## PtSnMoS6 (space group #149)
rVV10 results
shear modulus (Hill average): 20.36 GPa
Young's modulus (Hill average): 52.10 GPa
elastic constant C11: 123.5 GPa
elastic constant C12: 36.81 GPa
elastic constant C13: 17.83 GPa

## ordered PtSe1.5Te0.5 (space group #11), freestanding sheet, 3-layer slab
r2SCAN+D3(BJ) results
density of states within about 0.2 eV of the Fermi level: 0.228 states/eV per atom

## Sr2Pd4As3 (space group #119), cobalt incorporated on the palladium sublattice (3-fold site), site fraction 1/20
HSE06 results
density of states within about 0.4 eV of the Fermi level: 0.289 states/eV per atom

## Ba5SnS6 (space group C2/m), (010) surface, 19.9 Å film
HSE06 results
surface energy: 0.57 J/m²

## InCuHfSe3 (space group #11)
r2SCAN results
mean distance from Se to its 3 nearest neighbours: 2.599 Å

## YInSn(11-20) surface (space group #156), 9.1 Å thin film
r2SCAN results
calculated band gap: 0.00 eV

## CdI2-type silicon disulfide (space group #164), carbon incorporated on the sulfur sublattice, site fraction 1/48
rVV10 results
lattice constant a: 3.323 Å
lattice constant c: 5.827 Å
mean distance from the doped site to its 3 nearest neighbours: 1.951 Å
change in volume per atom: -0.469 %

## PtPdSn4 (space group #123), copper incorporated on the platinum sublattice, site fraction 1/4
PBEsol results
substitution energy: 1.37 eV

## BaAu2Si(110) surface (space group #141), 3.8 Å thin film
HSE06 results
calculated band gap: 0.50 eV

## Li2MgCdAs2 (space group P-4m2)
PET-MAD-S 1.6 (machine-learned potential) results
bulk modulus: 51 GPa

## LaOH(110) surface (space group #216), 11.9 Å thin film
HSE06 results
calculated smallest direct gap: 4.409 eV

## SnGe3Si9C (space group #8)
LDA results
remark: doubtful: it includes the strain energy of another functional's geometry
formation energy: 0.16 eV per atom

## Fe3CoNi4 (space group #160)
PBEsol results
lattice constant a: 2.454 Å
lattice constant c: 48.52 Å

## ordered Cs0.25K0.75VN2 (space group #115)
HSE06 results
density: 3.410 g/cm³
mean distance to the nearest neighbour: 2.173 Å
lattice constant a: 5.799 Å
lattice constant c: 8.198 Å
mean distance from Cs to its 20 nearest neighbours: 3.471 Å
mean distance from K to its 20 nearest neighbours: 3.456 Å

## Zr2TiMoC4 (space group #160), boron incorporated on the carbon sublattice (next to 3 Mo and 3 Zr), site fraction 1/16
r2SCAN results
lattice constant a: 3.206 Å
lattice constant c: 31.38 Å
mean distance from the doped site to its 6 nearest neighbours: 2.298 Å
change in volume per atom: 0.546 %

## ordered Hf0.5Ti1.5SiC3 (space group #156), neutral carbon vacancy (site 4 of 6), periodic cell with 48 atoms
r2SCAN+D3(BJ)-ATM results
remark: doubtful
net spin moment of the cell: 0.377 μB
largest spin moment on one atom: 0.116 μB

## BiB2O4F (space group #145), zinc incorporated on the boron sublattice (next to 1 F and 3 O), site fraction 1/6
PBEsol results
calculated widest gap near the Fermi level: 3.359 eV
calculated gap between filled and empty levels: 0.102 eV
measured: undoped BiB2O4F (P32): band gap 4.43 eV (powder, 295 K, UV-Vis diffuse reflectance)

## Zr3Ir2NiZn2Ga (space group Cm)
HSE06 results
density of states within about 0.4 eV of the Fermi level: 0.505 states/eV per atom

## SrMgAg5(100) surface (space group #119), 3.6 Å thin film
PBEsol results
work function: 4.27 eV

## Cd3S2Se(10-10) surface (space group #186), 3.6 Å thin film
CHGNet 0.3.0 (machine-learned potential) results
surface energy: 0.15 J/m²

## Hf5C4N (space group C2/m), (100) surface, 4.7 Å film
HISS results
calculated band gap: 0.00 eV

## MgCuZn2Se4(100) surface (space group #121), 14.0 Å thin film
LDA results
calculated band gap: 0.00 eV

## Pd8In2Bi (space group #65), cadmium incorporated on the indium sublattice, site fraction 1/6
rev-vdW-DF2 results
remark: doubtful: it includes the strain energy of another functional's geometry
substitution energy: 0.73 eV

## Y2Sc4AlN7 (space group R-3m), neutral Y-on-Sc antisite (site 1 of 2), 42-atom cell, from the pure elements
PET-OMAD-S (machine-learned potential) results
formation energy: 0.83 eV